How well do first-principles methods describe Ruddlesden-Popper Ba2PbO4 (I4/mmm)?

Lattice constant a: experiment: 4.305 Å; 4.296 Å (diffraction); 4.296 Å (diffraction) | calculated: r²SCAN 4.328 Å; GGA-PBEsol 4.323 Å; GGA-PBE 4.388 Å
Band gap: experiment: 1.45 eV (powder, diffuse reflectance); 1.7 eV (tetragonal, powder) | calculated: GLLB-SC 2.48 eV; DD-RSH-CAM with spin-orbit coupling 3.34 eV; r²SCAN 1.75 eV; PBEsol+D3(BJ) 1.27 eV; HSE 2.45 eV; GGA-PBE 1.28 eV; r2SCAN0 3.61 eV; GGA-PBEsol 1.38 eV; PBE+D3 1.52 eV; r2SCANh 2.47 eV; GW (G0W0 from PBE) 1.89 eV; r2SCAN+rVV10 1.78 eV; vdW-DF 0.78 eV; MS2 1.42 eV
Lattice constant c: experiment: 13.3 Å (diffraction); 13.273 Å | calculated: GGA-PBE 13.38 Å; r²SCAN 13.27 Å; GGA-PBEsol 13.26 Å